{"formula": "W3Nb", "sg": "Cmcm", "xc": "LAK", "remark": "doubtful", "electronic DOS in a window of about ±0.2 eV centered on the Fermi energy [states/eV per atom]": 0.303}
{"formula": "1T-titanium diselenide", "case": "+1.5% strain along the [1-100] axis, no transverse cell relaxation", "xc": "vdW-DF", "electronic DOS in a window of about ±0.2 eV centered on the Fermi energy [states/eV per atom]": 0.270, "average vF [10⁵ m/s]": 2.507, "E(ε) − E(0) [meV per atom]": 1.734, "uniaxial stress (+ tensile, − compressive) [GPa]": 1.510}
{"formula": "SrMg2AgSi", "sg": "I4mm", "xc": "optPBE-vdW", "electronic DOS in a window of about ±0.2 eV centered on the Fermi energy [states/eV per atom]": 0.414}
{"formula": "strontium magnesium rhodium oxide (Sr₂MgRhO₆)", "sg": "R-3", "xc": "v2-sregTM", "remark": "doubtful: a missing or small moment may come from starting with too little spin, or none", "electronic DOS in a window of about ±0.2 eV centered on the Fermi energy [states/eV per atom]": 0.748}
{"formula": "Ti3Cu4", "sg": "I4/mmm", "case": "+1.2% biaxial strain in the (001) plane", "xc": "LDA", "electronic DOS in a window of about ±0.2 eV centered on the Fermi energy [states/eV per atom]": 0.609, "degree of spin polarisation around EF [%]": 0.60, "maximum spin magnetic moment on a single atom [μ_B]": 0.196, "measured": "unstrained Ti3Cu4 (I4/mmm): ordered moment = 0.17 μB (single crystal, for Ti, 5 K, single-crystal neutron diffraction)"}
{"formula": "PbCdSSe", "sg": "P2/m", "xc": "TPSS", "electronic DOS in a window of about ±0.2 eV centered on the Fermi energy [states/eV per atom]": 0.133}
{"formula": "intermetallic Mg₄Pt₃Al", "sg": "P4/mmm", "xc": "HSE06", "electronic DOS in a window of about ±0.2 eV centered on the Fermi energy [states/eV per atom]": 0.263}
{"formula": "Ta3W3Mo2", "sg": "Immm", "xc": "MGGAC", "electronic DOS in a window of about ±0.2 eV centered on the Fermi energy [states/eV per atom]": 0.484}